{"formula": "cubic titanium carbide", "measured": "bulk modulus 242 GPa (NaCl structure, from elastic constants)", "xc": "r2SCAN", "incompressibility [GPa]": 264}
{"formula": "NaZn2AlS4", "sg": "I-42m", "xc": "r2SCAN+rVV10", "shear modulus G [GPa]": 21, "Young's modulus of elasticity [GPa]": 58}
{"formula": "fluorite-type PtAl2", "sg": "Fm-3m", "measured": "volume 17.20 Å³/atom (diffraction)", "xc": "r2SCAN", "volume [Å3/atom]": 17.1}
{"formula": "Sc3InS6", "sg": "R3", "xc": "r2SCAN+rVV10", "lattice thermal conductivity along the most conductive direction at 300 K (BTE, r2SCAN) [W/mK]": 3.41}
{"formula": "Li3AgS2", "sg": "Ibam", "xc": "HSE06", "calculated lowest direct bandgap [eV]": 3.19, "density ρ [g/cm^3]": 3.09, "energy relative to competing phases [meV per atom]": 10}
{"formula": "Th3WN6", "sg": "Cmc2_1", "case": "temperature: 300, mass of: Th, mass: 91.2", "xc": "Boltzmann equation in r2SCAN, with Th's mass set to 91.2", "κ_l,avg (300 K, BTE, r2SCAN, mass of one element modified) [W/mK]": 5.38, "r2SCAN Boltzmann-transport lattice thermal conductivity κ_l along the best-conducting direction at 300 K after mass substitution on one element [W/mK]": 6.63, "r2SCAN BTE phonon thermal conductivity κ_ph in the direction of poorest heat conduction at 300 K, with one element assigned a different mass [W/mK]": 4.06, "ratio of maximum to minimum directional lattice thermal conductivity at 300 K from the Boltzmann transport equation with r2SCAN and an altered atomic mass for one element": 1.63, "direction-averaged κ_L at 300 K without isotope scattering (r2SCAN phonon BTE, modified atomic mass for one element) [W/mK]": 5.39, "r²SCAN BTE mode-averaged phonon linewidth normalized by frequency at 300 K with mass substitution on one element [%]": 1.60}
{"formula": "SrMg14ZnO16", "sg": "I4/mmm", "xc": "r2SCAN", "phononic thermal conductivity κ_ph parallel to the crystallographic a axis at 300 K from the BTE at the r2SCAN level [W/mK]": 9.58, "κ_L along b at 300 K (r2SCAN, phonon BTE) [W/mK]": 9.58, "c-axis phonon thermal conductivity κ_ph at T = 300 K (Boltzmann transport equation, r²SCAN meta-GGA) [W/mK]": 9.79, "phonon mean free path at 50% cumulative lattice thermal conductivity at 300 K (BTE, r2SCAN) [nm]": 65.5, "lattice contribution to the thermal conductivity at 300 K (directional average, single isotope per element, r2SCAN + BTE) [W/mK]": 9.82, "τ_4ph⁻¹/τ_tot⁻¹ for heat-carrying modes (r2SCAN-BTE, T = 300 K) [%]": 7.3}
{"formula": "LaZnSn(11-28) surface", "sg": "P6_3/mmc", "xc": "r2SCAN+rVV10", "workfunction [eV]": 3.61}
{"formula": "ThTaN3", "sg": "Pnma", "xc": "r2SCAN, harmonic", "lowest Γ-point optical phonon frequency (r2SCAN, negative if imaginary) [cm⁻¹]": -106, "highest Γ-point phonon frequency without LO-TO splitting (r2SCAN) [cm⁻¹]": 882, "minimum r2SCAN phonon frequency at cell-doubling zone-boundary points (negative if imaginary) [cm⁻¹]": -45, "r2SCAN most negative phonon frequency (0 if no imaginary modes) [cm⁻¹]": -106, "highest phonon frequency calculated with r2SCAN [cm⁻¹]": 882}
{"formula": "CaZnF4", "sg": "I41/a", "measured": "highest zone-centre phonon 474 cm⁻¹ (scheelite, single crystal, 300 K, Raman scattering)", "xc": "r2SCAN+rVV10", "remark": "without LO-TO splitting", "maximum zone-center phonon frequency (no LO-TO splitting) [cm⁻¹]": 484}
{"formula": "ordered Mg0.5Hg0.5Te", "sg": "I-42d", "xc": "r2SCAN+rVV10", "calculated band gap E_g [eV]": 1.26}
{"formula": "MgGa2SiN4", "sg": "I-42m", "xc": "DD-r2SCANH with spin-orbit coupling", "calculated band gap E_g [eV]": 4.91}
{"formula": "Rb2Mn3O4", "sg": "C2/c", "xc": "HSE06", "calculated band gap E_g [eV]": 2.32}
{"formula": "InO (indium monoxide)", "sg": "I4/mmm", "xc": "HSE06", "formation energy per atom [eV atom⁻¹]": -1.37}
{"formula": "Y4Si2O7S3", "sg": "I4_1/amd", "measured": "Y4Si2O7S3 (phase not stated): density 4.451 g/cm³ (100 K, X-ray density)", "xc": "r2SCAN", "density ρ [g/cm^3]": 4.43, "energy relative to competing phases [meV per atom]": -3, "cohesion energy [eV atom⁻¹]": 6.58}
{"formula": "SbSiTe3", "sg": "R-3", "xc": "r2SCAN", "r2SCAN-calculated ε_inf": 15.65}